crystal & space group & case & theory & remark & result & experimental value \\
\hline
Cd2PbS2Te & P3m1 & - & r2SCAN meta-GGA & without LO-TO splitting & highest Γ-point phonon frequency 279 cm^-1 & - \\
KNaAg₂C₄N₄ & P2/m, #10 & 8 GPa & DFT-LDA & - & atomic volume 13 Å³ per atom & - \\
Zn2CdHgS3Se & Pm & -1.2% biaxial strain in the (001) plane & GGA-PBEsol & - & strain energy per atom 2.020 meV per atom; ⟨σ∥⟩ (tension positive) -1.192 GPa & - \\
cadmium mercury telluride (Cd₃HgTe₄) & P3m1, #156 & - & GGA-PBEsol & without LO-TO splitting & highest Γ-point phonon frequency 155 cm^-1 & - \\
MgLa2Y & P4/mmm & - & PET-OMAD-S (machine-learned potential) & doubtful: it relaxed to a cell whose proportions differ from the given one's by over 8% & second-order elastic constant C11 54.08 GPa; second-order elastic constant C12 9.91 GPa; second-order elastic constant C13 25.16 GPa; second-order elastic constant C33 38.31 GPa; second-order elastic constant C44 15.71 GPa & - \\
HgCdC₄N₄S₄ & I-4, #82 & -1.5% uniaxial deformation along [100] & r2SCAN meta-GGA & without LO-TO splitting & highest Γ-point phonon frequency 2203 cm^-1 & unstrained HgCdC4N4S4 (I-4): highest zone-centre phonon = 2120 cm⁻¹ (FTIR absorption) \\
IrPd3Al4 & P4/mmm & - & r2SCAN+SOC & - & formation energy from the elements -0.9 eV atom⁻¹ & - \\
intermetallic V₂Pd & P4/nmm, #129 & 4 GPa & r2SCAN-L & - & atomic volume 14 Å³ per atom & - \\
Cd₄SeSPo₂ & I-4, #82 & - & HSE06 hybrid DFT & - & calculated direct gap Eg,dir 0.675 eV & - \\
intermetallic ZrCdGa₂ & P4/mmm, #123 & - & vdW-DF2 & without LO-TO splitting & highest Γ-point phonon frequency 169 cm^-1 & - \\
TiNb2Si2C5 & P3m1 & on the lattice of ZrNb2Si2C5 & GGA-PBEsol & - & lowest zone-center optical phonon frequency (negative if imaginary) 56.81 cm^-1 & - \\
PbSi₅C₆ & P31m, #157 & - & mBEEF & - & atomic volume 11 Å³ per atom & - \\
KRbH₂F₄ & I422, #97 & - & DFT-LDA & - & ε(0) 6 & - \\
CBiO₃ & R-3m, #166 & - & DFT-LDA & - & formation energy from the elements -1.4 eV atom⁻¹ & - \\
HfMo₂Si₂C₅ & P3m1, #156 & at the lattice parameters of TiMo₂Si₂C₅ & r2SCAN meta-GGA & - & lowest zone-center optical phonon frequency (negative if imaginary) 21.35 cm^-1 & - \\
rubidium iridium sulfide (RbIrS₂) & R-3m, #166 & - & r2SCAN meta-GGA & - & direction-averaged hole mass mh (harmonic mean) 0.858 mₑ & - \\
Si₄Ge₃Sn & Cm, #8 & -3% isotropic strain within the (001) plane & GGA-PBEsol & - & average DOS within approximately ±0.2 eV of the Fermi level 0.076 states/eV per atom; strain energy per atom 17.15 meV per atom; ⟨σ∥⟩ (tension positive) -4.013 GPa & - \\
Sc2TiZn3 & Cmmm & - & HSE06 hybrid DFT & - & calculated VBM–CBM gap 0.0 eV & - \\
GeSi₃ & P-4m2, #115 & - & r2SCAN meta-GGA & - & lowest zone-center optical phonon frequency (negative if imaginary) 129.1 cm^-1; κ_lat ⊥ c at 300 K 93.10 W/m·K & Si0.75Ge0.25 (alloy, amorphous): thermal conductivity = 0.76 W/(m K) (298 K, sputtered film, out-of-plane) \\
Al₈As₅Sb₃ & R3m, #160 & - & r2SCAN+D3(BJ)-ATM & - & CBM effective mass 0.35 mₑ & - \\
intermetallic ZrRuNiIn & F-43m, #216 & - & MACE-MPA-0 (machine-learned potential) & without LO-TO splitting & highest Γ-point phonon frequency 175 cm^-1 & - \\
yttrium tantalate (YTaO₄) & I4₁/amd, #141 & - & HSE06 hybrid DFT & - & calculated direct gap Eg,dir 6.024 eV & YTaO4 (C2/c): band gap = 5.0 eV (transmittance) \\
IrN2 & Pnnm & - & HSEsol & - & calculated VBM–CBM gap 0.0 eV & - \\
Ge₅SSe₃Te & R3m, #160 & - & HSE06 hybrid DFT & - & atomic volume 24 Å³ per atom & - \\